Simulation summary

GGA-PBEsol gives tetragonal V4CrIr5 in P4/mmm, no. 123 a density of electronic states g(E) within roughly 0.2 eV on either side of the Fermi level of 1.061 states/eV per atom.
r²SCAN predicts that Os2PO5 in I41/amd (-1% uniaxial strain along [001]) has a density of electronic states g(E) within roughly 0.4 eV on either side of the Fermi level of 0.098 states/eV per atom and a σ (uniaxial, tension positive) of -1.367 GPa.
HSE predicts that trigonal Na2IrF6 in P-31m, no. 162 has a calculated band-gap energy of 2.07 eV.
DFT-LDA predicts that monoclinic KS3 in C2, no. 5 has a V/N of 25.8 Å^3/atom.
HSE12 predicts that tetragonal Hf3Te2 in I4/mmm, no. 139 ((001) plane strained biaxially by +2.4%, remaining dimensions unchanged) has a calculated band-gap energy of 0.00 eV.
HSE predicts that monoclinic CuAl2S3I in Cm, no. 8 (+4.5% axial strain along [100] at fixed cross-section) has a calculated minimum direct band gap of 2.727 eV, a strain energy of 11.77 meV/atom and a σ (uniaxial, tension positive) of 3.577 GPa.
GGA-PBEsol predicts that Mo2P in I4/mcm has a V/N of 13.8 Å^3/atom.
BLYP gives cubic LiTiIrSn in F-43m, no. 216 a lowest q = 0 optical phonon frequency ν_opt (minus sign if imaginary) of 146.4 cm^-1.
r2SCAN-L gives Pt2Si in I4/mmm a V/N of 15.8 Å^3/atom. Experimentally, Pt2Si (I4/mmm) has a volume of 15.49 Å³/atom (diffraction).
GGA-PBEsol predicts that triclinic TeSe3O in P1, no. 1 (+3% [010] uniaxial strain) (remark: doubtful) has an orientationally averaged effective hole mass (harmonic average) of 0.745 m_0.
BEEF-vdW predicts that rhombohedral In2CoNiBi2 in R3m, no. 160 has a density of electronic states g(E) within roughly 0.2 eV on either side of the Fermi level of 0.581 states/eV per atom.
HSE06+D3(BJ) gives triclinic Ge6H16O4P2 in P-1, no. 2 (remark: doubtful: it includes the strain energy of another functional's geometry) an E_f of -0.31 eV per atom.
GGA-PBEsol predicts that tetragonal HfZrPd12In2 in I4/mmm, no. 139 has a V/N of 15.6 Å^3/atom.
r2SCAN+D3(BJ) predicts that rhombohedral Pd3TeSe5 in R3, no. 146 has a V/N of 20.5 Å^3/atom.
SOGGA predicts that monoclinic CdBH5 in C2/c, no. 15 ((001)-plane biaxial strain: -1%) has an electron effective mass m* of 0.57 m_0.
MACE-MPA-0 (machine-learned potential) gives rhombohedral LaCuPO in R-3m, no. 166 an E_f of -1.83 eV per atom.
HSE12 gives cubic Ru7Co in Fm-3m, no. 225 ((001)-plane biaxial strain: -0.8%) a density of electronic states g(E) within roughly 0.2 eV on either side of the Fermi level of 0.710 states/eV per atom, a strain energy of 3.233 meV/atom and an average of the two in-plane principal stresses (tension taken as positive) of -5.193 GPa.
r²SCAN predicts that orthorhombic Ba2ScBiSn2O9 in Cmmm, no. 65 has an E_f of -2.44 eV per atom.
r²SCAN predicts that orthorhombic MnFe3PtNi in Pmm2, no. 25 has a net spin moment of 2.27 μB per atom.
BEEF-vdW gives trigonal Ir2Co5Ni3 in P3m1, no. 156 a density of electronic states g(E) within roughly 0.2 eV on either side of the Fermi level of 1.153 states/eV per atom, a degree of spin polarisation around EF of -44.41 % and a largest local magnetic moment (spin contribution) of 1.817 Bohr magnetons.
r²SCAN gives orthorhombic MoRe2B4 in Immm, no. 71 (lattice fixed to that of MoMn2B4) an average nearest-neighbour interatomic distance of 1.939 Å and a mean distance d_avg of the 7 nearest atoms from the Re site of 2.212 Å.
PET-OMat-S (machine-learned potential) predicts that a sheet of NbS2 (remark: without LO-TO splitting) has a top zone-centre optical mode of 382 cm^-1.
GGA-PBEsol gives triclinic V3Se4 in P-1, no. 2 (+1.5% [100] uniaxial strain) a net spin moment of 0.00 μB per atom.
GGA-PBEsol predicts that trigonal In2CN2O2 in P-3m1, no. 164 has a lowest q = 0 optical phonon frequency ν_opt (minus sign if imaginary) of 94.84 cm^-1.
PET-OMat-S (machine-learned potential) gives Hg2Mg2S3Te in P4mm a V/N of 23.5 Å^3/atom.
WC gives HfTiSb in P-62m a density of electronic states g(E) within roughly 0.2 eV on either side of the Fermi level of 1.198 states/eV per atom.
HSE12s gives tetragonal TaIrNi2 in P4/mmm, no. 123 an elastic tensor component C13 of 204.8 GPa, an elastic tensor component C33 of 378.1 GPa, an elastic tensor component C44 of 160.7 GPa, a Poisson's ratio (Hill) of 0.306, a longitudinal wave speed cL in a polycrystal of 5.295 km/s and a transverse acoustic velocity vT in polycrystalline form of 2.801 km/s.
GGA-PBEsol gives orthorhombic Ba3Pb2Ge2 in Immm, no. 71 a calculated band-gap energy of 0.00 eV.
PET-MAD-S 1.6 (machine-learned potential) predicts that trigonal Ga6P3AsSb2 in P3m1, no. 156 has a bulk elastic modulus of 64 GPa.
PBEsol+DMFT predicts that trigonal RbCrVCl6 in P-31m, no. 162 has a largest long-lived d-shell local moment in the paramagnetic state of 3.025 Bohr magnetons and a maximum instantaneous local moment of a d shell of 3.142 Bohr magnetons.
SOGGA predicts that tetragonal MnGaGe in P4/nmm, no. 129 has a density of electronic states g(E) within roughly 0.2 eV on either side of the Fermi level of 0.643 states/eV per atom, a degree of spin polarisation around EF of -52.28 % and a largest local magnetic moment (spin contribution) of 1.774 Bohr magnetons. In the lab, it shows an ordered moment of 1.66 μB (Cu2Sb type, for Mn, M(I) site).
r2SCAN+D3(BJ) gives tetragonal CBrN in I4mm, no. 107 (at 2 gigapascals) a V/N of 21.5 Å^3/atom.